Simulation summary

Crystal	Space group	Case	Theory	Remark	Result	experiment
Cd1 Te1	No. 181	-	PET-MAD-S 1.6 (machine-learned potential)	-	shear modulus (Hill average) 16.55 GPa; Young's modulus (Hill average) 44.03 GPa; Poisson's ratio (Hill average) 0.330; longitudinal speed of sound in a polycrystal 3.205 km/s; transverse speed of sound in a polycrystal 1.614 km/s; elastic Debye temperature 170.9 K	Cd1 Te1 (F-43m): shear modulus 14.2 GPa, Young's modulus 37.3 GPa, Poisson's ratio 0.4; Cd1 Te1 (sphalerite, F-43m): Debye temperature 163 K (0 K); Cd1 Te1 (zincblende, F-43m): longitudinal speed of sound 3.4 km/s (300 K), transverse speed of sound 1.7 km/s (300 K)
zinc-blende CdS	F-43m	-	Stillinger-Weber (force field)	-	shear modulus (Hill average) 41.66 GPa; Young's modulus (Hill average) 101.8 GPa; elastic constant C11 108.0 GPa; elastic constant C12 37.56 GPa; elastic constant C44 46.59 GPa; Poisson's ratio (Hill average) 0.222	CdS (P63mc): Young's modulus 42 GPa, Poisson's ratio 0.364 (isotropic average of measured elastic constants); CdS (hexagonal, P63mc): shear modulus 15 GPa (293 K, polycrystal average from single-crystal data)
Al1 Ga1 P1 Sb1	No. 25	-	PW91	-	shear modulus (Hill average) 36.83 GPa; Young's modulus (Hill average) 92.11 GPa	-
Al1 C1 Ga1 O1	No. 156	-	MACE-MPA-0 (machine-learned potential)	doubtful: it relaxed to a cell whose proportions differ from the given one's by over 8%	shear modulus (Hill average) 47.56 GPa; Young's modulus (Hill average) 125.0 GPa; elastic constant C11 254.0 GPa; elastic constant C12 131.1 GPa; elastic constant C13 73.33 GPa; elastic constant C33 98.94 GPa	-
B1 Cu1 Se2	No. 156	-	PET-OMAD-S (machine-learned potential)	-	shear modulus (Hill average) 23.63 GPa; Young's modulus (Hill average) 64.93 GPa; elastic constant C11 99.78 GPa; elastic constant C12 77.74 GPa; elastic constant C13 58.05 GPa; elastic constant C33 207.1 GPa	-
C4 Si3 Ti1	No. 160	-	PET-OMAD-S+D3(BJ) (machine-learned potential)	-	shear modulus (Hill average) 89.60 GPa; Young's modulus (Hill average) 234.2 GPa; elastic constant C11 396.8 GPa; elastic constant C12 114.7 GPa; elastic constant C13 88.05 GPa; elastic constant C33 443.4 GPa	-
Ir1 Ni1 W2	No. 25	-	MACE-MPA-0 (machine-learned potential)	-	shear modulus (Hill average) 117.8 GPa; Young's modulus (Hill average) 313.6 GPa; Poisson's ratio (Hill average) 0.331; longitudinal speed of sound in a polycrystal 5.090 km/s; transverse speed of sound in a polycrystal 2.558 km/s; elastic Debye temperature 352.2 K	-
rock-salt BaS	No. 225	-	rSCAN	-	shear modulus (Hill average) 26.45 GPa; Young's modulus (Hill average) 66.22 GPa; elastic constant C11 99.75 GPa; elastic constant C12 16.82 GPa; elastic constant C44 19.42 GPa	-
wurtzite CdSe	No. 186	-	Stillinger-Weber (force field)	-	shear modulus (Hill average) 31.29 GPa; Young's modulus (Hill average) 78.57 GPa; energy relative to the zinc blende structure 0.00 meV/atom	shear modulus 15.3 GPa, Young's modulus 50 GPa
CsCl-type RuSi	-	-	DFT (PBEsol)	-	shear modulus (Hill average) 120.7 GPa; Young's modulus (Hill average) 316.3 GPa; energy relative to the P213 structure -10.47 meV/atom	-
Co4HfZrSi4	Cmmm	-	PET-OMat-S (machine-learned potential)	-	shear modulus (Hill average) 98.74 GPa; Young's modulus (Hill average) 250.4 GPa; Poisson's ratio (Hill average) 0.268; longitudinal speed of sound in a polycrystal 6.391 km/s; transverse speed of sound in a polycrystal 3.599 km/s; elastic Debye temperature 501.2 K	-
MgZnSnSe4	Ama2	-	PET-OMAD-S+D3(BJ) (machine-learned potential)	-	shear modulus (Hill average) 18.02 GPa; Young's modulus (Hill average) 46.10 GPa; highest zone-centre vibration of the computed cell 320.0 cm⁻¹; energy relative to the I-4 order 3.475 meV/atom; Poisson's ratio (Hill average) 0.279; longitudinal speed of sound in a polycrystal 3.429 km/s	-
Ca3SbN	Pm-3m	-	DFT (PBEsol)	-	shear modulus (Hill average) 53.05 GPa; Young's modulus (Hill average) 124.0 GPa; elastic constant C11 134.7 GPa; elastic constant C12 26.08 GPa; elastic constant C44 52.24 GPa	-
NaNbS2	P63/mmc	-	DFT (PBE)	-	shear modulus (Hill average) 49.16 GPa; Young's modulus (Hill average) 121.7 GPa; elastic constant C11 161.6 GPa; elastic constant C12 48.88 GPa; elastic constant C13 35.55 GPa	-
Ge1 Sc3 Sn1	No. 221	-	PET-OMat-S (machine-learned potential)	-	shear modulus (Hill average) 37.08 GPa; Young's modulus (Hill average) 92.98 GPa; elastic constant C11 177.9 GPa; elastic constant C12 5.38 GPa; elastic constant C44 19.35 GPa; Poisson's ratio (Hill average) 0.254	-
RhNiAl2	P4/mmm	-	PET-OMat-S (machine-learned potential)	-	shear modulus (Hill average) 73.53 GPa; Young's modulus (Hill average) 193.1 GPa; elastic constant C11 240.1 GPa; elastic constant C12 125.3 GPa; elastic constant C13 152.9 GPa; elastic constant C33 208.6 GPa	-
PbB2SnO6	R-3	-	MACE-MPA-0 (machine-learned potential)	-	shear modulus (Hill average) 46.43 GPa; Young's modulus (Hill average) 122.0 GPa; elastic constant C11 222.0 GPa; elastic constant C12 79.24 GPa; elastic constant C13 79.77 GPa; elastic constant C33 115.6 GPa	-
I6 Pb1 Zn2	No. 160	-	MACE-MPA-0+D3(BJ) (machine-learned potential)	-	shear modulus (Hill average) 8.28 GPa; Young's modulus (Hill average) 21.52 GPa; elastic constant C11 36.46 GPa; elastic constant C12 21.85 GPa; elastic constant C13 6.82 GPa; elastic constant C33 25.35 GPa	-
Ag1 Pt3	No. 221	-	MACE-MPA-0 (machine-learned potential)	-	shear modulus (Hill average) 58.55 GPa; Young's modulus (Hill average) 159.0 GPa; elastic constant C11 235.6 GPa; elastic constant C12 161.5 GPa; elastic constant C44 79.58 GPa; Poisson's ratio (Hill average) 0.358	-
rock-salt ZrC	No. 225	-	PET-MAD-S 1.6 (machine-learned potential)	-	shear modulus (Hill average) 155.4 GPa; Young's modulus (Hill average) 374.0 GPa; elastic constant C11 450.6 GPa; elastic constant C12 90.10 GPa; elastic constant C44 140.7 GPa	shear modulus 172 GPa (single crystal, 298 K, carbon-deficient, C/Zr 0.94-0.89), Young's modulus 395 GPa (298 K), C11 470 GPa (rock salt (B1)), C12 98.7 GPa (cubic, single crystal, 298 K), C44 159.3 GPa (cubic, single crystal, 298 K)
Hf1 Ni1 Si2 V1	No. 119	-	SevenNet-l3i5 (machine-learned potential)	-	shear modulus (Hill average) 53.35 GPa; Young's modulus (Hill average) 144.8 GPa; elastic constant C11 188.9 GPa; elastic constant C12 157.1 GPa; elastic constant C13 133.9 GPa; elastic constant C33 307.6 GPa	-
Ca4 Nb1 P1 S8	No. 12	-	PET-MAD-S 1.6 (machine-learned potential)	-	shear modulus (Hill average) 27.27 GPa; Young's modulus (Hill average) 70.51 GPa	-
As1 Ga2 N1	No. 156	using the Ga2NP cell parameters	MACE-MPA-0 (machine-learned potential)	-	shear modulus (Hill average) 31.55 GPa; Young's modulus (Hill average) 85.66 GPa; elastic constant C11 130.6 GPa; elastic constant C12 72.44 GPa; elastic constant C13 81.68 GPa; elastic constant C33 184.8 GPa	-
wurtzite ZnO	P63mc	-	DFT (PBE)	-	shear modulus (Hill average) 41.10 GPa; Young's modulus (Hill average) 111.5 GPa; elastic constant C11 188.4 GPa; elastic constant C12 107.4 GPa; elastic constant C13 93.76 GPa	shear modulus 44.2 GPa (zincite, polycrystal, 298 K, 99% dense, ultrasonic interferometry), Young's modulus 123.5 GPa (ceramic, pore-free), C11 209.7 GPa (single crystal, 300 K), C12 121.1 GPa (zincite, single crystal, 298 K), C13 105.1 GPa (single crystal, 300 K)